Crystal & Symmetry & System & Theory & Remark & Result & measured \\
\hline
hexagonal perovskite Ta4Ba5O15 & - & - & HSE06 & - & volume per atom 14 Å3/atom & volume = 14.29 Å³/atom (298 K, diffraction) \\
fcc Au & - & - & HSEsol & - & computed band gap 0.0 eV & band gap = 0 eV (a metal, no gap) \\
ZnSiN2 & R3m & - & optB88-vdW & without LO-TO splitting & ω_max(Γ) 976 cm-1 & - \\
Sn3Zr2S4Se6 & P3m1 & - & r2SCAN+D3(BJ) & - & average electron effective mass 0.54 m₀ & - \\
LaSr2NaSe4 & P2/m & -1% biaxial strain in the (001) plane & PBEsol & - & softest optical mode frequency at q = 0 (negative if unstable) 61.62 cm-1; average ε∞ 5.920; direction-averaged n(0) 2.433 & - \\
PbZnAg2Te4 & I-4 & - & r2SCAN & without LO-TO splitting & ω_max(Γ) 169 cm-1 & - \\
NbAg2LiSe3S & Cm & - & PBEsol & doubtful & hole eff. mass (directional harmonic avg.) 0.722 m₀ & - \\
Sc2CuPd & Fm-3m & - & vdW-DF2 & - & softest optical mode frequency at q = 0 (negative if unstable) 77.11 cm-1 & - \\